Simulation summary

At the DFT (LDA) level, ordered AlAs₀.₁₂₅P₀.₁₂₅Sb₀.₇₅ (Amm2) (remark: doubtful) shows an orientationally averaged effective hole mass (harmonic average) of 0.341 m0.
At the PBEsol+D3 level, a 2D slab of gallium(II) telluride (ΔL/L_0 = +4% along the in-plane direction orthogonal to a shortest lattice vector, other dimensions clamped) shows an effective mass of electrons of 0.21 m0.
At the DFT (LDA) level, PtHgIn (R3m) (remark: doubtful: it includes the strain energy of another functional's geometry) shows a relative energy vs. the P3m1 ordering with 67% heteroatomic pairs of -11.14 meV atom⁻¹.
At the DFT-PBE level, PdNi₇Si₄ (P3̄m1) (at a pressure of 5 GPa) shows a lattice parameter along the a axis of 3.905 Å, a c of 10.16 Å, a mass density of 7.792 g/cm3, a mean nearest-neighbour distance of 2.336 Å and a Pd-site bond length averaged over the 14 nearest neighbours of 2.657 Å.
According to DFT-PBEsol, TaP (P-6m2) has an average DOS within approximately ±0.2 eV of the Fermi level of 0.146 states/eV per atom.
At the WC level, MnSe (R-3m) (+2% biaxial strain in the (0001) plane, other dimensions held) (remark: doubtful: it includes the strain energy of another functional's geometry) shows a strain energy of 23.43 meV atom⁻¹.
According to DFT-r2SCAN, sphalerite-type cadmium telluride (+2% equibiaxial strain in (111)) has a calculated energy gap of 0.97 eV. Experiment gives unstrained CdTe (F-43m) a band gap of 1.47 eV (300 K).
According to DFT-PBE, InAlO3 (R32) (-2.25% biaxial strain in the (11-20) plane) has a strain energy of 11.64 meV atom⁻¹ and an average of the two in-plane principal stresses (tension taken as positive) of -7.604 GPa.
At the DFT-PBE level, titanium orthosilicate (F4̄3m) shows a VRH Poisson's ratio of 0.392, a longitudinal sound speed in the polycrystalline material of 8.871 km/s, a transverse acoustic velocity v_T in polycrystalline form of 3.736 km/s and a θ_D^el of 456.3 K.
According to DFT-HSE06, a 2D slab of MoSSe has a calculated smallest direct gap of 2.247 eV.
At the DFT (LDA) level, RhPt (R3̄m) shows an average DOS within approximately ±0.2 eV of the Fermi level of 1.677 states/eV per atom and a Fermi-surface average of v_F of 4.370 10⁵ m/s.
At the DFT-PBE level, Hf₂NbMoN₄ (P6̄m2) (+1% equibiaxial strain in (0001)) shows a calculated energy gap of 0.00 eV.
At the GFN1-xTB (tight binding) level, In2Ga2AlN5 (C2221) (+0.5% uniaxial strain along [010]) shows a strain energy of 0.090 meV atom⁻¹ and a stress along the uniaxial loading direction (positive for tension) of 0.381 GPa.
At the DFT-PBEsol level, Co₃NiCu₄ (C2) (+1% equibiaxial strain in (100)) shows an atomic volume of 11.0 Å3/atom.
According to PBE+D3(BJ), ordered GaSe₀.₅S₀.₅ (P6₃mc) (-2% uniaxial strain parallel to [11̄00]) has a static dielectric constant ε_0 of 9.5.
At the DFT-PBE level, Zr₂Ag (I4/mmm) shows an atomic volume of 21.4 Å3/atom. Measurements on it find a volume of 21.08 Å³/atom (diffraction).
According to vdW-DF-C09, BaLaBiCl₈ (C2) (+2% uniaxial strain parallel to [010]) has a calculated smallest direct gap of 2.947 eV.
According to DFT-PBE, Li₃Ni₃TeO₈ (R3̄m) (-2.4% equibiaxial strain in (0001)) has a net magnetization of 0.33 μB per atom.
At the PET-OMat-S (machine-learned potential) level, MoFeGa₂Ge₂ (P4̄m2) shows a K_0 of 112 GPa.
According to MACE-MPA-0 (machine-learned potential), TaZrC₂ (P4/mmm) has an atomic volume of 12.1 Å3/atom.
According to PBE+D3(BJ), ordered AlTe₀.₅Se₀.₅ (R3m) has an elastic stiffness constant C13 of 10.81 GPa, an elastic stiffness constant C33 of 33.52 GPa, an elastic stiffness constant C44 of 9.17 GPa and a VRH Poisson's ratio of 0.249.
At the MACE-MPA-0 (machine-learned potential) level, fluorite-type nickel disilicide (-0.75% uniaxial strain parallel to [110]) shows a lowest ω_opt(Γ) (< 0 if imaginary) of 261.3 cm-1.
According to DFT-PBE, Cr3TlB4 (Pmmm) has a net magnetization of 0.15 μB per atom.
According to PET-MAD-S 1.6 (machine-learned potential), Sn2GeSi (Pmm2) has a shear modulus (VRH average) of 28.54 GPa and an E_Hill of 72.70 GPa.
At the DFT-PBEsol level, ScCu2GaO4 (C2/m) shows a Ga-site bond length averaged over the 6 nearest neighbours of 2.014 Å.
At the DFT-PBEsol level, YScGaN₃ (P3m1) shows an atomic volume of 11.6 Å3/atom.
According to GW (G0W0@LDA), zirconium orthosilicate (Cmmm) has a calculated smallest direct gap of 3.449 eV.
At the MACE-MPA-0 (machine-learned potential) level, PtNi₅ (C2/m) shows an atomic volume of 11.8 Å3/atom.
At the DFT-r2SCAN level, tetragonal hafnia (at a pressure of 4 GPa) shows a lowest ω_opt(Γ) (< 0 if imaginary) of 88.32 cm-1, a mean high-frequency relative permittivity of 4.749, an orientationally averaged refractive index in the long-wavelength limit of 2.179 and a birefringence Δn (n_e − n_o) of -0.100. In the lab, HfO2 (phase not stated) at ambient pressure shows an electronic permittivity of 4 (from refractive index squared) and a refractive index of 1.95 (infrared).
According to DFT-PBEsol, CrMoN₂ (P6₃/mmc) has an average DOS within approximately ±0.2 eV of the Fermi level of 0.601 states/eV per atom.
According to DFT-PBEsol, tetragonal double perovskite Sr₂GaSbO₆ has an E_form of -2.35 eV/atom.
At the DFT-r2SCAN level, Ge3SnO8 (C2/m) shows an atomic volume of 10.0 Å3/atom.